First-principles data

HISS predicts that MoZrN in Pmn21 (with the lattice vectors of TiMoN) has a theoretical band-gap energy of 0.0 eV.
GW (G₀W₀@r2SCAN) gives Bi2CdMgK2 in P-4m2 a theoretical band-gap energy of 0.6 eV.
HSEsol predicts that wurtzite ZnSe in P63mc (+3% uniaxial strain along [1-100]) has a theoretical band-gap energy of 2.2 eV. In the lab, unstrained ZnSe (wurtzite, P63mc) shows a band gap of 2.8 eV.
GLLB-SC predicts that B1 MgSe (ε_biax = -2% in the (001) plane) has a theoretical band-gap energy of 3.8 eV. When unstrained MgSe (zincblende, F-43m) is measured, the band gap is 4.0 eV.
DFT-HSE06 predicts that AgLaSr2F8 in I4/mmm has a theoretical band-gap energy of 5.5 eV.
PBEsol+SOC gives Mg3CdS4 in P-4m2 a theoretical band-gap energy of 2.5 eV.
DFT-HSE06 gives GaAg2BSSe3 in P1 (ε_biax = +1% in the (001) plane) a theoretical band-gap energy of 2.2 eV.
rVV10 gives As2OSeS in P1 (-2.4% biaxial strain in the (010) plane) a theoretical band-gap energy of 0.5 eV.
DFT (LDA) gives InPd6Zr in P4/mmm a theoretical band-gap energy of 0.0 eV.
DFT-r2SCAN predicts that CsPbCl3 in Cmcm has a theoretical band-gap energy of 3.6 eV.
DFT-HSE06 predicts that ordered WTe0.25Se1.75 in Cm has a theoretical band-gap energy of 1.4 eV.
DFT (LDA) gives SnNi2Sb in P-6m2 (ε_biax = -1.2% in the (0001) plane) a theoretical band-gap energy of 0.0 eV.
DFT-HSE06 predicts that PbIn2CaBr6 in R3 has a theoretical band-gap energy of 3.8 eV.
WC predicts that RuV5Ge2 in P-4m2 has a theoretical band-gap energy of 0.0 eV.
HSE06+D3(BJ) predicts that InSbTe3 in R3m ([1-100]–[0001] shear strain: +1.5%) has a theoretical band-gap energy of 0.3 eV.
DFT-HSE06 predicts that Ga2Co2La in I4/mmm has a theoretical band-gap energy of 0.0 eV.
evGW0@r2SCAN predicts that orthorhombic BeSiN2 in Pna21 (-0.8% biaxial strain in the (001) plane) has a theoretical band-gap energy of 7.0 eV.
LDA (VWN) predicts that CdLiCsS2 in I-4m2 has a theoretical band-gap energy of 1.9 eV.
DFT-HSE06 gives Ga2AlBAs4 in P3m1 (on the lattice of Ga2AlBP4) a theoretical band-gap energy of 0.9 eV.
DFT-PBEsol gives 1T-VSe2 in P-3m1 a theoretical band-gap energy of 0.0 eV.
PBEsol+DMFT gives RuGe in P6/mmm a theoretical band-gap energy of 0.0 eV. Measurements on RuGe (B20 cubic, P213) find a band gap of 0.15 eV (ceramic, electrical resistivity).
PBEsol+D3(BJ) predicts that SrF2 in Pnnm has a theoretical band-gap energy of 6.4 eV.
AM05 predicts that Ba2Au2SnAs in P-6m2 has a theoretical band-gap energy of 0.0 eV.
DFT-r2SCAN predicts that B4PAsSb2 in R3m has a theoretical band-gap energy of 0.7 eV.
PBEsol+DMFT predicts that CoNbTiSi2 in I-4m2 (at 5 GPa) has a theoretical band-gap energy of 0.0 eV.
CAM-B3LYP predicts that ZrBa6S8 in Fm-3m has a theoretical band-gap energy of 6.0 eV.
DFT-HSE06 gives AlGa3InSb5 in R3m a theoretical band-gap energy of 0.5 eV.
HISS gives MnSnBr6 in R-3 a theoretical band-gap energy of 2.9 eV.
DFT-HSE06 predicts that ordered Sn0.5Ge0.25Si0.25 in P3m1 (ε_biax = +0.75% in the (11-20) plane) has a theoretical band-gap energy of 0.0 eV.
RS-DDH gives AlAs (ε_[110] = +1.5%, uniaxial) a theoretical band-gap energy of 2.0 eV. Measurements on unstrained AlAs (F-43m) find a band gap of 2.16 eV (approximate).
vdW-DF3-opt1 gives CrSnGe in I4mm a theoretical band-gap energy of 0.0 eV.
DFT-r2SCAN predicts that ordered Zr0.25Ti0.75Si in Cm has a theoretical band-gap energy of 0.0 eV.